Calculations on Sb3GaPAs3 (Pmm2) with PET-OMAD-S (machine-learned potential) (remark: without LO-TO splitting) yield a highest zone-center phonon frequency of 295 cm-1.
Calculations on SnNb2S6 (P-3m1) (on the lattice of SnPt2S6) with rev-vdW-DF2 (remark: without LO-TO splitting) yield a highest zone-center phonon frequency of 355 cm-1.
Calculations on a two-dimensional structure of PtSe2 (platinum diselenide) (+1% in-plane biaxial strain) with SevenNet-0 (machine-learned potential) (remark: without LO-TO splitting) yield a highest zone-center phonon frequency of 166 cm-1.
Calculations on tetragonal PTO (P4mm) (ε_[001] = -0.8%, uniaxial) with GGA-PBE (remark: without LO-TO splitting) yield a highest zone-center phonon frequency of 747 cm-1. Experiment gives unstrained PbTiO3 (tetragonal perovskite, P4mm) a highest zone-centre phonon of 626.8 cm⁻¹ (ceramic, 300 K, unpolarised Raman).
With r²SCAN, we obtain for CoSe (cobalt(II) selenide) (P63/mmc) (uniaxial [0001] strain of -3.6%, laterally clamped) (remark: without LO-TO splitting) a highest zone-center phonon frequency of 270 cm-1.
With GGA-PBEsol, we obtain for rutile-type tungsten dioxide (remark: without LO-TO splitting) a highest zone-center phonon frequency of 750 cm-1.
With SevenNet-0 (machine-learned potential), we obtain for Mn2FeCo9 (P4/mmm) (remark: without LO-TO splitting) a highest zone-center phonon frequency of 225 cm-1.
With MACE-MPA-0 (machine-learned potential), we obtain for NiAs-type zirconium monotelluride (remark: without LO-TO splitting) a highest zone-center phonon frequency of 202 cm-1.
Calculations on half-Heusler NbCoSb with MACE-MPA-0 (machine-learned potential) (remark: without LO-TO splitting) yield a highest zone-center phonon frequency of 212 cm-1.
With DFT-LDA, we obtain for Mg3ZnO4 (Pm-3m) (at 10 GPa) (remark: without LO-TO splitting) a highest zone-center phonon frequency of 571 cm-1.
With GGA-PBEsol, we obtain for rocksalt cesium chloride (Fm-3m) (remark: without LO-TO splitting) a highest zone-center phonon frequency of 98 cm-1. When CsCl (Pm-3m) is measured, the highest zone-centre phonon is 101 cm⁻¹ (film, far-infrared transmission).
Calculations on ZrSi5Ge6 (C2) with GGA-PBEsol (remark: without LO-TO splitting) yield a highest zone-center phonon frequency of 387 cm-1.
Calculations on chalcopyrite AgGaSe2 (I-42d) (-2.4% biaxial strain in the (001) plane) with GGA-PBEsol (remark: without LO-TO splitting) yield a highest zone-center phonon frequency of 243 cm-1. Experimentally, unstrained AgGaSe2 (I-42d) has a highest zone-centre phonon of 252 cm⁻¹ (by infrared spectroscopy).
With SevenNet-l3i5+D3(BJ) (machine-learned potential), we obtain for As2Te2S (R3m) (remark: without LO-TO splitting) a highest zone-center phonon frequency of 236 cm-1.
Calculations on Ca2ZrTiO6 (P4mm) with GGA-PBEsol (remark: without LO-TO splitting) yield a highest zone-center phonon frequency of 823 cm-1.
With PET-OMAD-S (machine-learned potential), we obtain for MoRu (P4/mmm) (on the lattice of MoCu) (remark: without LO-TO splitting) a highest zone-center phonon frequency of 271 cm-1.
With EAM (force field), we obtain for Co2NiCu (I4/mmm) (remark: without LO-TO splitting) a highest zone-center phonon frequency of 310 cm-1.
With GGA-PBE, we obtain for tetragonal silver indium selenide (remark: without LO-TO splitting) a highest zone-center phonon frequency of 191 cm-1. Experimentally, AgInSe2 (I-42d) has a highest zone-centre phonon of 219 cm⁻¹ (single crystal, polarised far-infrared reflectivity at room temperature).
Calculations on Cd2AsCl (P3m1) (pressure: 6 GPa) with PET-OMat-S (machine-learned potential) (remark: without LO-TO splitting) yield a highest zone-center phonon frequency of 229 cm-1.
With DFT-LDA, we obtain for ordered Si0.5Ge0.5 (R-3m) ((10-10) biaxial strain, ε = +2%) (remark: without LO-TO splitting) a highest zone-center phonon frequency of 476 cm-1. Measurements on Si0.5Ge0.5 (diamond-type random alloy, Fd-3m) find a highest zone-centre phonon of 490 cm⁻¹ (film, 300 K, Raman scattering).
Calculations on ordered PbS0.5Se0.5 (R-3m) (+1.5% (0001) biaxial strain, out-of-plane dimension fixed) with GGA-PBE (remark: without LO-TO splitting) yield a highest zone-center phonon frequency of 175 cm-1.
With SevenNet-l3i5 (machine-learned potential), we obtain for Ca3Ag2 (P4/mbm) (remark: without LO-TO splitting) a highest zone-center phonon frequency of 172 cm-1.
With MACE-MPA-0 (machine-learned potential), we obtain for Pb2HfTaO6 (P4/mmm) (remark: without LO-TO splitting) a highest zone-center phonon frequency of 612 cm-1.
Calculations on ZrTi2VSi4 (Pmm2) with GGA-PBE (remark: without LO-TO splitting) yield a highest zone-center phonon frequency of 409 cm-1.